Computed values

Crystal	Space group	Case	Method	Remark	Result	measured
NiCo2TiO6	No. 146	-	HSE06	-	net moment 0.20 μB/atom	-
V2MnAl	No. 131	-	r²SCAN	-	energy of formation -0.13 eV/atom	-
Fe4CoGe2	No. 166	-	MACE-MPA-0 (machine-learned potential)	-	energy of formation -0.09 eV/atom	-
FeCo2Ga	Fm-3m	+0.8% biaxial strain in the (001) plane	PET-OMat-S (machine-learned potential)	-	volume 11.8 Å³/atom	unstrained FeCo2Ga (Fm-3m): volume 11.80 Å³/atom (diffraction)
copper aluminum sulfide	No. 31	-	GGA-PBEsol	-	density 3.529 g/cm³; mean distance to the nearest neighbour 2.222 Å; lattice constant a 3.755 Å; lattice constant b 7.394 Å; lattice constant c 5.242 Å; mean distance from the S site to its 4 nearest neighbours 2.281 Å	CuAlS2 (chalcopyrite, I-42d): density 3.47 g/cm³
Na2HgSiS3Se	Cm	-	evGW0@r2SCAN	-	computed smallest direct gap 3.327 eV	-
copper monosulfide	No. 12	-	GGA-PBEsol	-	energy of formation -0.17 eV/atom	CuS (P63/mmc): formation enthalpy -53.1 kJ/mol, or -0.275 eV/atom (298 K)
ordered Ta0.4Nb0.6	No. 139	-	r²SCAN	-	volume 18.0 Å³/atom	-
wurtzite MgTe	P63mc	-	MACE-MPA-0 (machine-learned potential)	-	volume 34.5 Å³/atom	volume 32.42 Å³/atom (diffraction)
Ru8Co	No. 139	-	PBEsol+DMFT	-	largest lasting moment of a d shell in the paramagnet 1.558 μB; largest instantaneous moment of a d shell 1.892 μB; mass enhancement of the quasiparticles 1.877	-
Sr2IrGa2	No. 12	-	GAM	-	energy of formation -0.19 eV/atom	-
C27H22N2O	No. 2	3 GPa	rVV10	doubtful	mean electron mass 2.09 m_e	-